Computed values

r²SCAN predicts that AgCe2BaS5 (No. 140) has an electron eff. mass (ab plane) of 10 m_0. r²SCAN+rVV10 predicts that Ba4Te3S (Pmmm) has a m_e*[010] of 0.40 m_0, an electron effective mass along a of 0.43 m_0 and an electron effective mass along c of 0.45 m_0. r²SCAN gives Lu2PoO2 (No. 139) an electron eff. mass (ab plane) of 0.68 m_0. r²SCAN predicts that NpSrRb2O4 (No. 10) has a m_e*[010] of 5.7 m_0. r²SCAN+rVV10 gives La12Sn5S28 (P1) a m_e* at 19° from c of 5.8 m_0, a CB effective mass m_e* at 17° from the a* direction of 8.4 m_0 and an electron effective mass at 21° from [01−1] of 28 m_0. r²SCAN+rVV10 gives K2SiAs2 (No. 72) an electron effective mass along c of 0.54 m_0, an electron effective mass along a of 0.83 m_0 and a m_e*[010] of 1.8 m_0. r²SCAN+rVV10 gives C16H14N2S3 (P-1) an electron effective mass at 25° from [110] of 4.2 m_0, an electron effective mass at 23° from [1−1−1] of 5.9 m_0 and an electron effective mass at 11° from [101] of 18 m_0. r²SCAN predicts that DyLiS2 (No. 166) has an electron eff. mass (ab plane) of 0.44 m_0 and an electron effective mass along c of 0.55 m_0. r²SCAN+U gives Fe2MnBa3O8 (No. 164) an electron eff. mass (ab plane) of 2.0 m_0. r²SCAN+rVV10 gives Bi2Se3 (No. 167) an electron eff. mass (ab plane) of 0.26 m_0 and an electron effective mass along c of 0.25 m_0. Measurements on Bi2Se3 (R-3m) find an electron mass of 0.124 m_e (in the basal plane, cyclotron mass, B parallel to c). Measurements on Bi2Se3 (rhombohedral, R-3m) find an electron mass of 0.3 m_e (along c, parabolic fit to earlier experimental kz dispersion). r²SCAN predicts that Th2La2O7 (No. 115) has an electron eff. mass (ab plane) of 0.71 m_0 and an electron effective mass along c of 2.5 m_0. r²SCAN gives Cu2CeNa2S4 (No. 12) a m_e*[010] of 8.4 m_0.